First-principles data

Task: estimate the SevenNet-0+D3(BJ) (machine-learned potential) result for Sc4Se3Te3 (R-3m) (-1.5% biaxial strain in the (0001) plane).
Answer: energy relative to the unstrained structure 2.526 meV/atom and average in-plane stress (tensile positive) -1.084 GPa

Task: estimate the SG4 result for InGa3Sb2As2 (P3m1) (+1.2% uniaxial strain along [1-100]).
Answer: energy relative to the unstrained structure 0.886 meV/atom and tension-positive uniaxial stress 0.949 GPa

Task: estimate the PBEsol+DMFT result for rhombohedral Ni₃Tl₂SeS (R3m).
Answer: largest persistent d-electron local moment in the paramagnet 0.111 μ_B, largest equal-time local magnetic moment of any d shell 0.989 μ_B and quasiparticle mass renormalization 1.383

Q: What does hybrid DFT (HSE06) give for FePt2Pd6 (C2/m)?
A: The magnetic moment per atom is 0.74 Bohr magnetons per atom.

Q: What does DFT-PBEsol give for triclinic W₂Rh₂CoAl₅ (P-1) (P-1 ordering)?
A: The ΔE_f is -0.46 eV/atom.

Q: What does DD-r2SCANH give for tetragonal CsCoC₄O₄ (I-4) (-1.5% equibiaxial strain in (001))?
A: The calculated minimum direct energy gap is 6.829 eV.

Q: What does vdW-DF3-opt2 give for hexagonal HfTe₂ (P6₃mc)?
A: The ΔE_f is -0.81 eV/atom.

Q: What does EAM (force field) give for orthorhombic Fe₇Ni (Pmmm) (remark: without LO-TO splitting)?
A: The maximum zone-center phonon frequency (no LO-TO splitting) is 373 1/cm.

Task: estimate the CHGNet 0.3.0 (machine-learned potential) result for 211 MAX phase Ta₂AlC (P = 5 GPa).
Answer: mean atomic volume 14.1 Å3/atom

Q: What does hybrid DFT (HSE06) give for RbMnTe2 (I-4m2)?
A: The calculated bandgap energy is 0.00 eV.

Q: What does MS0 give for orthorhombic Ag₅Al₆ (Immm) (P = 6 GPa)?
A: The electronic density of states near the Fermi level (within about 0.4 eV) is 0.285 states/eV per atom.

Task: estimate the PET-MAD-S 1.6 (machine-learned potential) result for orthorhombic BaSrCd₂Zn₂N₄ (Amm2).
Answer: lowest optical-branch frequency at the BZ center (negative for an imaginary mode) 43.06 1/cm

Q: What does DFT (r2SCAN) give for cubic ZnGa₂Se₄ (Fd-3m) (uniaxially strained by -4.5% along [110])?
A: The mean atomic volume is 21.5 Å3/atom.

Task: estimate the HSE06+D3(BJ) result for triclinic C₁₀H₈N₂S (P-1).
Answer: mean atomic volume 10.2 Å3/atom
Experimentally, it has a volume of 10.49 Å³/atom (120 K, diffraction).

Q: What does PET-MAD-S 1.6 (machine-learned potential) give for tetragonal KTlCl₄ (I4₁/a) (+3% equibiaxial strain in (100))?
A: The mean atomic volume is 31.6 Å3/atom.
As measured, unstrained KTlCl4 (I41/a) has a volume of 30.33 Å³/atom (diffraction).

Task: estimate the MACE-MPA-0 (machine-learned potential) result for YIn3Ge4O14 (R-3m) (remark: without LO-TO splitting).
Answer: maximum zone-center phonon frequency (no LO-TO splitting) 742 1/cm

Q: What does DFT-PBEsol give for chalcopyrite ZnSnP2 (I-42d) (+1% biaxial strain in the (001) plane)?
A: The median photon energy of the optical transitions is 3.687 eV, the energy relative to the unstrained structure is 1.414 meV/atom and the average in-plane stress (tensile positive) is 1.054 GPa.

Task: estimate the DFT-PBEsol result for CrRh6Au (P4/mmm).
Answer: elastic constant C13 192.5 GPa, elastic constant C33 405.3 GPa, elastic constant C44 158.6 GPa, largest atomic spin magnetic moment 0.698 μ_B, ν (Hill average) 0.277 and aggregate compressional wave velocity V_P 5.896 km/s

Task: estimate the rVV10 result for C4H12Br6O4Ta2 (P-1) (-3% biaxial strain in the (001) plane) (remark: doubtful).
Answer: CBM effective mass 4.74 mₑ

Task: estimate the DFT (r2SCAN) result for orthorhombic HfCoGe (Pnma).
Answer: mean atomic volume 14.9 Å3/atom

Q: What does DFT-PBEsol give for rhombohedral Rb₂K₂CdP₂ (R-3m)?
A: The elastic constant C13 is 6.81 GPa, the elastic constant C33 is 39.67 GPa, the elastic constant C44 is 5.55 GPa, the ν (Hill average) is 0.291, the aggregate compressional wave velocity V_P is 3.143 km/s and the polycrystalline transverse sound velocity is 1.707 km/s.

Task: estimate the DFT (r2SCAN) result for NpB2C (R-3m).
Answer: magnetic moment per atom 0.79 Bohr magnetons per atom

Task: estimate the SevenNet-0 (machine-learned potential) result for tetragonal ZrNiCuSi₂ (I-4m2).
Answer: lowest optical-branch frequency at the BZ center (negative for an imaginary mode) 117.2 1/cm

Task: estimate the PBEsol+D3(BJ) result for 2H-AlN (sheared by +1.5% between the [1-100] and [11-20] axes).
Answer: CBM effective mass 0.30 mₑ